Relaxed structures from a DFT study of La on C's site in C (Fd-3m); neutral

They can include metastable forms, forms that only their symmetry keeps from distorting, and reference structures, such as a clean host or a free molecule. Many lattices were held, and may come from another functional.

A supercell with the defect (63 C and 1 La atoms, net moment 1 μB), relaxed in r2SCAN:
64
Lattice="0 0 7.1222 0 -7.1222 0 7.1222 0 0" pbc="T T T"
C 4.006 -6.68 0.442
C 2.27 -4.869 0.404
C 0.448 -3.116 0.442
C 4.001 -3.111 0.442
C 5.759 -1.38 0.404
C 5.704 -4.814 0.504
C 2.287 -1.396 0.453
La 0.33 -6.562 0.56
C 3.115 -5.796 1.327
C 1.319 -4.007 1.329
C 4.84 -3.95 1.342
C 3.151 -2.261 1.319
C 6.686 -2.225 1.327
C 4.897 -0.429 1.329
C 1.604 -0.714 1.535
C 6.324 -5.434 1.689
C 3.974 -4.885 2.238
C 2.228 -3.131 2.223
C 5.775 -3.084 2.238
C 4.022 -1.337 2.223
C 2.27 -6.719 2.253
C 5.704 -6.618 2.309
C 0.386 -4.814 2.309
C 0.487 -1.38 2.253
C 1.319 -5.794 3.116
C 3.103 -4.009 3.113
C 1.334 -2.256 3.14
C 4.899 -2.212 3.113
C 3.146 -0.444 3.14
C 6.684 -0.429 3.116
C 4.84 -5.78 3.173
C 6.671 -3.95 3.173
C 0.448 -6.68 4.006
C 4.001 -6.68 4.011
C 2.228 -4.899 3.991
C 5.775 -4.885 4.039
C 0.448 -3.111 4.011
C 4.006 -3.116 4.006
C 2.234 -1.344 4.007
C 5.789 -1.337 3.991
C 3.151 -5.803 4.861
C 6.686 -5.796 4.897
C 1.334 -3.983 4.866
C 4.899 -4.009 4.91
C 6.694 -2.261 4.861
C 3.117 -2.227 4.895
C 1.342 -0.452 4.882
C 4.873 -0.444 4.866
C 2.287 -6.669 5.726
C 5.759 -6.719 5.743
C 0.487 -4.869 5.743
C 0.437 -1.396 5.726
C 4.022 -4.899 5.785
C 2.234 -3.115 5.778
C 5.789 -3.131 5.785
C 4.005 -1.344 5.778
C 1.604 -5.587 6.409
C 6.477 -0.714 6.409
C 4.897 -5.794 6.694
C 3.146 -3.983 6.678
C 6.684 -4.007 6.694
C 4.873 -2.256 6.678
C 1.342 -2.24 6.671
C 3.13 -0.452 6.671

A supercell with the defect (215 C and 1 La atoms, net moment 1 μB), relaxed in r2SCAN:
216
Lattice="0 0 10.6834 0 -10.6834 0 10.6834 0 0" pbc="T T T"
C 4.02 -10.246 0.437
C 7.556 -10.234 0.449
C 5.784 -8.454 0.445
C 2.28 -8.424 0.4
C 0.442 -6.665 0.449
C 4.026 -6.659 0.439
C 2.231 -4.901 0.442
C 5.785 -4.895 0.444
C 9.345 -4.893 0.445
C 0.453 -3.129 0.437
C 4.04 -3.149 0.442
C 7.55 -3.135 0.439
C 9.315 -1.389 0.4
C 5.792 -1.34 0.442
C 9.25 -8.359 0.513
C 7.528 -6.637 0.452
C 2.302 -1.411 0.451
La 0.327 -10.12 0.563
C 3.128 -9.362 1.321
C 6.664 -9.339 1.344
C 1.315 -7.557 1.332
C 4.895 -7.563 1.335
C 3.119 -5.788 1.333
C 6.657 -5.766 1.337
C 10.229 -5.773 1.344
C 1.342 -4.015 1.335
C 4.91 -4.019 1.333
C 8.453 -4.004 1.335
C 3.176 -2.286 1.324
C 6.678 -2.228 1.333
C 10.252 -2.237 1.321
C 4.906 -0.452 1.335
C 8.448 -0.424 1.332
C 8.378 -7.487 1.356
C 1.613 -0.722 1.535
C 9.875 -8.984 1.698
C 5.784 -10.238 2.229
C 4.003 -8.461 2.222
C 2.221 -6.68 2.224
C 5.774 -6.668 2.231
C 0.445 -4.893 2.229
C 4.009 -4.902 2.226
C 7.558 -4.884 2.231
C 2.243 -3.141 2.229
C 5.792 -3.119 2.226
C 9.352 -3.113 2.222
C 4.032 -1.352 2.229
C 7.571 -1.33 2.224
C 2.28 -10.283 2.258
C 9.25 -10.17 2.324
C 0.377 -8.359 2.324
C 7.52 -8.43 2.253
C 9.321 -6.629 2.253
C 0.49 -1.389 2.258
C 1.315 -9.351 3.126
C 4.895 -9.348 3.12
C 3.11 -7.572 3.111
C 6.652 -7.552 3.131
C 1.333 -5.781 3.123
C 4.891 -5.786 3.117
C 8.443 -5.761 3.131
C 3.123 -4.017 3.118
C 6.676 -4 3.117
C 10.239 -4.004 3.12
C 4.908 -2.232 3.118
C 8.463 -2.219 3.111
C 6.672 -0.442 3.123
C 10.242 -0.424 3.126
C 8.378 -9.327 3.196
C 10.218 -7.487 3.196
C 1.343 -2.268 3.153
C 3.159 -0.452 3.153
C 0.442 -10.234 4.018
C 4.026 -10.243 4.024
C 7.528 -10.23 4.046
C 2.221 -8.458 4.003
C 5.774 -8.452 4.015
C 4.002 -6.678 4.004
C 7.556 -6.665 4.017
C 0.438 -6.637 4.046
C 2.23 -4.9 4.007
C 5.785 -4.894 4.007
C 9.343 -4.884 4.015
C 0.451 -3.135 4.024
C 4.012 -3.121 4.005
C 7.569 -3.111 4.004
C 2.238 -1.347 4.021
C 5.791 -1.339 4.007
C 9.349 -1.33 4.003
C 9.321 -8.43 4.054
C 3.119 -9.35 4.895
C 6.657 -9.345 4.916
C 10.229 -9.339 4.91
C 1.333 -7.56 4.902
C 4.891 -7.565 4.897
C 8.443 -7.552 4.922
C 3.116 -5.789 4.894
C 6.672 -5.781 4.902
C 10.236 -5.766 4.916
C 1.337 -4.016 4.903
C 4.898 -4.007 4.896
C 8.456 -4 4.897
C 3.124 -2.233 4.899
C 6.679 -2.225 4.894
C 10.24 -2.228 4.895
C 1.34 -0.449 4.899
C 4.907 -0.446 4.903
C 8.451 -0.442 4.902
C 2.231 -10.241 5.782
C 5.785 -10.239 5.788
C 9.345 -10.238 5.789
C 0.445 -8.454 5.789
C 4.009 -8.456 5.781
C 7.558 -8.452 5.799
C 2.23 -6.675 5.783
C 5.785 -6.675 5.789
C 9.343 -6.668 5.799
C 0.446 -4.895 5.788
C 4.009 -4.899 5.784
C 7.566 -4.894 5.789
C 2.232 -3.123 5.783
C 5.789 -3.118 5.784
C 9.347 -3.119 5.781
C 0.448 -1.34 5.782
C 4.014 -1.342 5.783
C 7.566 -1.339 5.783
C 4.91 -9.35 6.664
C 1.342 -9.347 6.668
C 8.453 -9.348 6.678
C 3.123 -7.564 6.666
C 6.676 -7.565 6.683
C 10.239 -7.563 6.678
C 1.337 -5.78 6.667
C 4.898 -5.787 6.675
C 8.456 -5.786 6.683
C 3.12 -4.009 6.673
C 6.677 -4.007 6.675
C 10.241 -4.019 6.664
C 1.341 -2.237 6.665
C 4.9 -2.23 6.673
C 8.455 -2.232 6.666
C 3.128 -0.45 6.665
C 10.238 -0.452 6.668
C 6.671 -0.446 6.667
C 4.04 -10.241 7.534
C 7.55 -10.243 7.547
C 2.243 -8.454 7.541
C 0.451 -6.659 7.547
C 0.448 -3.149 7.534
C 9.344 -1.352 7.541
C 0.453 -10.246 7.553
C 5.792 -8.456 7.564
C 9.352 -8.461 7.57
C 4.012 -6.677 7.562
C 7.569 -6.678 7.571
C 2.232 -4.899 7.56
C 5.789 -4.899 7.565
C 9.347 -4.902 7.564
C 4.011 -3.121 7.562
C 7.568 -3.121 7.562
C 2.235 -1.344 7.553
C 5.79 -1.342 7.56
C 3.176 -9.359 8.397
C 10.252 -9.362 8.445
C 1.343 -7.53 8.415
C 3.124 -5.783 8.449
C 1.341 -4.018 8.446
C 10.25 -2.286 8.397
C 6.674 -2.233 8.449
C 1.346 -0.455 8.431
C 4.909 -0.45 8.446
C 8.421 -0.452 8.415
C 6.678 -9.35 8.455
C 4.908 -7.564 8.45
C 8.463 -7.572 8.464
C 6.679 -5.789 8.457
C 10.24 -5.788 8.455
C 4.9 -4.009 8.453
C 8.455 -4.017 8.45
C 3.123 -2.232 8.451
C 9.315 -10.283 9.294
C 2.302 -10.231 9.272
C 5.792 -10.241 9.342
C 4.032 -8.454 9.33
C 0.49 -8.424 9.294
C 2.238 -6.662 9.336
C 5.791 -6.675 9.344
C 0.448 -4.901 9.342
C 4.014 -4.899 9.341
C 7.566 -4.9 9.344
C 2.235 -3.13 9.339
C 5.79 -3.123 9.341
C 9.344 -3.141 9.33
C 0.439 -1.411 9.272
C 4.021 -1.344 9.339
C 7.552 -1.347 9.336
C 7.571 -8.459 9.352
C 9.349 -6.68 9.352
C 1.613 -9.148 9.961
C 10.038 -0.722 9.961
C 4.906 -9.347 10.231
C 6.672 -7.56 10.241
C 3.159 -7.53 10.23
C 1.34 -5.783 10.234
C 4.907 -5.78 10.236
C 8.451 -5.781 10.241
C 3.127 -4.018 10.233
C 6.671 -4.016 10.236
C 10.238 -4.015 10.231
C 1.346 -2.252 10.228
C 8.421 -2.268 10.23
C 4.909 -2.237 10.233
C 3.143 -0.455 10.228
C 6.674 -0.449 10.234
C 8.448 -9.351 10.259
C 10.242 -7.557 10.259

A supercell with the defect (63 C and 1 La atoms, net moment 1 μB), relaxed in HSE06 with r2SCAN's correction to the forces for the k-mesh:
64
Lattice="0 0 7.0868 0 -7.0868 0 7.0868 0 0" pbc="T T T"
C 3.989 -6.648 0.436
C 2.261 -4.846 0.402
C 0.449 -3.102 0.436
C 3.984 -3.096 0.437
C 2.28 -1.392 0.442
C 5.734 -1.373 0.402
C 5.677 -4.789 0.496
La 0.325 -6.524 0.56
C 3.101 -5.766 1.319
C 1.313 -3.987 1.321
C 4.816 -3.929 1.334
C 3.137 -2.249 1.311
C 6.653 -2.214 1.319
C 4.875 -0.426 1.321
C 1.598 -0.71 1.522
C 6.29 -5.403 1.682
C 2.261 -6.683 2.238
C 3.958 -4.862 2.223
C 2.219 -3.116 2.208
C 5.749 -3.071 2.223
C 0.483 -1.373 2.238
C 4.003 -1.331 2.208
C 5.677 -6.589 2.295
C 0.389 -4.789 2.295
C 1.313 -5.764 3.097
C 3.088 -3.988 3.097
C 1.329 -2.244 3.121
C 4.875 -2.201 3.097
C 3.131 -0.442 3.121
C 6.651 -0.426 3.097
C 4.816 -5.75 3.156
C 6.638 -3.929 3.156
C 0.449 -6.648 3.982
C 3.984 -6.648 3.988
C 2.219 -4.876 3.969
C 5.749 -4.862 4.014
C 0.448 -3.096 3.988
C 3.989 -3.102 3.983
C 2.226 -1.339 3.982
C 5.764 -1.331 3.969
C 3.137 -5.774 4.835
C 1.329 -3.963 4.84
C 6.661 -2.249 4.835
C 4.851 -0.442 4.84
C 6.653 -5.766 4.871
C 4.875 -3.988 4.883
C 3.104 -2.216 4.868
C 1.337 -0.45 4.855
C 5.734 -6.683 5.711
C 2.28 -6.642 5.692
C 0.483 -4.846 5.711
C 2.226 -3.103 5.746
C 0.443 -1.392 5.692
C 3.99 -1.339 5.746
C 4.003 -4.876 5.753
C 5.764 -3.116 5.753
C 1.598 -5.562 6.374
C 6.45 -0.71 6.374
C 3.131 -3.963 6.643
C 1.337 -2.229 6.634
C 4.851 -2.244 6.643
C 3.117 -0.45 6.634
C 4.875 -5.764 6.659
C 6.651 -3.987 6.659

A supercell with the defect (63 C and 1 La atoms, net moment 1 μB), relaxed in PBEsol with r2SCAN's correction to the forces for the k-mesh:
64
Lattice="0 0 7.1099 0 -7.1099 0 7.1099 0 0" pbc="T T T"
C 4.002 -6.669 0.438
C 2.268 -4.861 0.404
C 0.45 -3.111 0.438
C 3.997 -3.107 0.437
C 2.284 -1.394 0.446
C 5.751 -1.377 0.404
La 0.338 -6.558 0.55
C 5.7 -4.81 0.493
C 3.11 -5.784 1.323
C 1.319 -4 1.325
C 4.834 -3.944 1.339
C 3.146 -2.256 1.316
C 6.675 -2.22 1.323
C 4.89 -0.428 1.325
C 1.607 -0.717 1.542
C 6.31 -5.42 1.688
C 2.268 -6.704 2.247
C 3.971 -4.878 2.23
C 2.226 -3.126 2.216
C 5.768 -3.081 2.23
C 0.484 -1.377 2.247
C 4.017 -1.336 2.216
C 5.7 -6.615 2.298
C 0.395 -4.81 2.298
C 1.319 -5.783 3.108
C 3.099 -4 3.107
C 1.334 -2.252 3.132
C 4.891 -2.209 3.107
C 3.142 -0.443 3.132
C 6.673 -0.428 3.108
C 4.834 -5.769 3.164
C 6.659 -3.944 3.164
C 0.45 -6.669 3.996
C 3.997 -6.67 4.001
C 2.226 -4.891 3.981
C 5.768 -4.878 4.027
C 0.451 -3.107 4.001
C 4.002 -3.112 3.996
C 2.233 -1.343 3.997
C 5.782 -1.336 3.981
C 3.146 -5.792 4.851
C 6.675 -5.784 4.888
C 1.334 -3.975 4.856
C 4.891 -4 4.899
C 6.682 -2.256 4.851
C 3.113 -2.223 4.885
C 1.34 -0.45 4.873
C 4.865 -0.443 4.856
C 2.284 -6.662 5.713
C 5.751 -6.704 5.73
C 0.484 -4.861 5.73
C 0.442 -1.394 5.713
C 4.017 -4.891 5.771
C 2.233 -3.111 5.765
C 5.782 -3.126 5.771
C 4.001 -1.343 5.765
C 1.607 -5.566 6.391
C 6.456 -0.717 6.391
C 4.89 -5.783 6.679
C 3.142 -3.975 6.664
C 6.673 -4 6.679
C 4.865 -2.252 6.664
C 1.34 -2.235 6.658
C 3.125 -0.45 6.658
